First-principles data

When ZnSiN2 (space group R3m) is calculated with GGA-PBE, the incompressibility is 168 GPa.
We ran GGA-PBE on BaPbZrHfO6 (space group Pmmm, No. 47) (constrained to the BaPbZrTiO6 lattice) (remark: doubtful) and found that its electron effective mass m* is 0.61 m₀.
We ran HSE on Ca2NF (calcium nitride fluoride) (space group P-3m1, No. 164) and found that its calculated energy gap is 2.6 eV.
We ran GGA-PBEsol on NiFe2 (space group C2/m, No. 12) and found that its formation energy per atom is 0.1 eV atom⁻¹.
When GeSi5N8 (space group Pm, No. 6) is calculated with HSE, the calculated energy gap is 5.4 eV.
When AgCrS2 (silver chromium disulfide) (space group R3m, No. 160) is calculated with HSEsol, the calculated energy gap is 1.8 eV.
We ran PW91 on CoAgAlSb (space group Pmn21, No. 31) and found that its D(E) averaged from about 0.2 eV below to about 0.2 eV above E_F is 0.552 states/eV per atom.
We ran rVV10 on TlPbI3 (thallium lead iodide) (space group Pm-3m, No. 221) and found that its softest optical mode frequency at q = 0 (negative if unstable) is -38.86 cm^-1.
When Ga2AlAs3 (space group Imm2, No. 44) (+1.5% biaxial strain parallel to (001), zero out-of-plane strain) is calculated with GGA-PBE, the E_strained − E_unstrained is 4.675 meV per atom and the average in-plane stress (tensile positive) is 2.019 GPa.
We ran DFT-LDA on TaMo5N6 (space group C2/m) (+3% biaxial strain in the (001) plane) and found that its D(E) averaged from about 0.4 eV below to about 0.4 eV above E_F is 0.427 states/eV per atom, its E_strained − E_unstrained is 36.84 meV per atom and its average in-plane stress (tensile positive) is 19.54 GPa.
When RhCu2Al6 (space group C2/m, No. 12) (at p = 15 GPa) is calculated with optB88-vdW (remark: doubtful), the D(E) averaged from about 0.2 eV below to about 0.2 eV above E_F is 0.252 states/eV per atom.
When SnO2 (space group P3121) is calculated with HSE, the calculated min. direct gap is 3.431 eV. Measurements on SnO2 (P42/mnm) find a band gap of 3.6 eV (bulk).
When EuFe4Co2Ge6 (space group Cmcm, No. 63) is calculated with PBE+U, the magnetic moment is 0.1 μB/atom.
We ran GGA-PBE on VHfTaC3 (space group P3m1, No. 156) ((0001)-plane biaxial strain: +1.5%) and found that its mean atomic volume is 11 Å3/atom.
When SrInAlO4 (space group R3m, No. 160) is calculated with MACE-MPA-0 (machine-learned potential) (remark: without LO-TO splitting), the highest Γ-point phonon frequency is 687 cm^-1.
When hcp palladium is calculated with GGA-PBE, the D(E) averaged from about 0.2 eV below to about 0.2 eV above E_F is 2.287 states/eV per atom.
When Ga5AlAs6 (space group Cm, No. 8) ((001)-plane biaxial strain: -0.5%) is calculated with HSE06@PBE, the calculated min. direct gap is 1.381 eV.
When K2NaMn2O4 (space group Fddd, No. 70) is calculated with PBE+U, the magnetic moment is 1.0 μB/atom.
We ran GGA-PBEsol on Ca3Mg3Gd2 (space group R-3m, No. 166) ((0001)-plane biaxial strain: +2.4%) (remark: doubtful) and found that its D(E) averaged from about 0.2 eV below to about 0.2 eV above E_F is 1.728 states/eV per atom and its spin polarisation of the electronic states near the Fermi level is -32.91 %.
We ran MACE-MPA-0 (machine-learned potential) on Sr2RuNbO6 (space group I4/m, No. 87) ((001)-plane biaxial strain: +0.8%) and found that its mean atomic volume is 13 Å3/atom.
We ran PET-OMat-S (machine-learned potential) on Li12TeMoN8 (space group P-4m2, No. 115) and found that its softest optical mode frequency at q = 0 (negative if unstable) is 158.4 cm^-1.
When CuS (copper(II) sulfide) (space group P63mc, No. 186) is calculated with r²SCAN, the mean atomic volume is 17 Å3/atom. Experimentally, CuS (P63/mmc) has a volume of 16.96 Å³/atom (295 K, diffraction).
When α-germanium monosulfide ((100)-plane biaxial strain: +1.2%) is calculated with DFT-LDA, the electron effective mass m* is 0.20 m₀.
We ran DFT-LDA on Ba3GeSe4 (space group P4/mmm, No. 123) and found that its electron effective mass m* is 0.23 m₀.